DFT results

PBEsol predicts that Al on the Ge site (Al_Ge) (site 2 of 2) in a sheet of GeAsSe (1 in 8) has a unit-cell parameter a of 5.051 Å, a unit cell dimension b of 10.11 Å, a thickness between the outermost atoms of 3.582 Å, a mean distance between the dopant and its 4 nearest neighbours of 2.447 Å and a per-atom area change ΔA/A0 of -0.352 %.

LDA predicts that the (0 0 1) face of LiNbO3 (LN) (C2/c) (19.6 Å film) has a calculated Eg of 2.6 eV. Experiment gives bulk LiNbO3 (R3c) an optical gap of 3.78 eV (single crystal, indirect, non-reduced crystal, optical absorption).

r²SCAN predicts that the (1 0 0) face of Ge2Si (Imma) (4.0 Å film, hydrogen-capped) has a surface formation energy with respect to the bulk and H2 molecules of 0.254 J/m2.

HSE06@PBE gives a 2D sheet of rhombohedral bismuth(III) selenide (3 layers) a calculated direct band gap of 0.712 eV. Measurements on Bi2Se3 (tetradymite-type layered, R-3m) find an optical gap of 0.52 eV (few layers, film, 6 layers, optical absorption).